Calculated properties

## Ga2LiNaTe4 [I-4]
mBEEF results
calculated smallest direct gap: 2.033 eV

## LuMgNO [Pmc21], on the lattice of MgLaNO
DFT-HSE06 results
calculated smallest direct gap: 2.687 eV

## AsCo2O2Sb [P21]
DFT-HSE06 results
calculated smallest direct gap: 2.193 eV

## InN3Sc2 [I4/mmm], +2.25% biaxial strain in the (001) plane, other dimensions held
GW (G0W0 from HSE06) results
calculated smallest direct gap: 1.727 eV

## CsNbRb2Se3Te [Cm], +1% uniaxial strain along [010]
MS0 results
calculated smallest direct gap: 2.160 eV

## CaHf2MgO6 [Imm2]
DFT (LDA) results
calculated smallest direct gap: 3.690 eV

## NaSbSe2 [R-3m], -1.5% biaxial strain in the (11-20) plane
DFT-PBEsol results
calculated smallest direct gap: 0.826 eV
measured: unstrained NaSbSe2 (Fm-3m): band gap 1.3 eV (298 K, approximate)

## HfN2STi [I4mm], +1% biaxial strain in the (001) plane
DFT-HSE06 results
calculated smallest direct gap: 1.697 eV

## AgLaMo2O8 [I-4], +3% biaxial strain in the (001) plane, other dimensions held
DFT-HSE06 results
calculated smallest direct gap: 4.248 eV

## Ag2Ga2SSe3 [C2], +1.6% biaxial strain in the (001) plane, other dimensions held
DFT (LDA) results
calculated smallest direct gap: 0.307 eV

## cristobalite-type GeO2 [P41212], +3% biaxial strain in the (110) plane, other dimensions held
DFT-HSE06 results
calculated smallest direct gap: 5.449 eV
measured: unstrained GeO2 (rutile, P42/mnm): band gap 4.68 eV (10 K, optical absorption)

## LiNbOsSn [F-43m]
M11 results
calculated smallest direct gap: 6.093 eV

## HfPt3S8 [P-3m1], -3% biaxial strain in the (0001) plane
HISS+SOC results
calculated smallest direct gap: 2.391 eV

## AsGa2In2P3 [R3m], at 2 GPa
DFT-HSE06 results
calculated smallest direct gap: 0.814 eV

## Bi2In2STe5 [R3m]
r2SCAN+rVV10 results
calculated smallest direct gap: 0.878 eV

## KO2Ta [P63/mmc]
mTASK results
calculated smallest direct gap: 2.241 eV

## LiRbS [P-6m2]
DFT-HSE06 results
calculated smallest direct gap: 3.534 eV

## Sr2HfO3F2 [P4/nmm]
DFT-r2SCAN results
calculated smallest direct gap: 4.734 eV

## Ga2In2SeTe5 [Cm]
B3PW91 results
calculated smallest direct gap: 1.311 eV

## As2CdGe [I-42d], on the lattice of ZnGeAs2
GW (G0W0 from r2SCAN) results
calculated smallest direct gap: 1.358 eV
measured: unstrained As2CdGe (I-42d): band gap 0.53 eV

## AgBiF4 [P4/mmm]
DD-RSH-CAM results
calculated smallest direct gap: 6.174 eV

## AlO6Sb2Sc [R3m]
revPBE0 results
calculated smallest direct gap: 5.238 eV

## Al2AsIn3Sb4 [R3m], +1% biaxial strain in the (10-10) plane
DFT-HSE06 results
calculated smallest direct gap: 0.203 eV

## AlIn2LaO6 [R-3]
DFT-HSE06 results
calculated smallest direct gap: 4.270 eV

## S5SeSn2Zr [P3m1], +1.6% biaxial strain in the (0001) plane, other dimensions held
LDA+SOC results
calculated smallest direct gap: 1.114 eV

## 8H-SZn [P63mc], -3.6% biaxial strain in the (10-10) plane
r2SCAN+D3(BJ) results
calculated smallest direct gap: 2.822 eV
measured: unstrained SZn (8H, P63mc): band gap 3.83 eV

## Au3RbTe2 [P-3m1]
DFT-r2SCAN results
calculated smallest direct gap: 2.223 eV

## CdSSe3Zn3 [P3m1]
DFT-HSE06 results
calculated smallest direct gap: 1.890 eV

## Pb3ZnSTe3 [R3m]
PBE0 results
remark: doubtful: this method may have relaxed the cell to another structure than the given one
calculated smallest direct gap: 1.698 eV

## AlAuS2 [P42/m]
DD-r2SCANH results
calculated smallest direct gap: 5.208 eV

## monoclinic HfO2 [P21/c], -2% biaxial strain in the (010) plane
DD-PBE0 results
calculated smallest direct gap: 6.193 eV
measured: unstrained HfO2 (monoclinic, P21/c): smallest direct gap 5.61 eV (powder, 300 K, diffuse reflectance)

## Si5C4Ge [I-4]
DFT (LDA) results
calculated smallest direct gap: 1.008 eV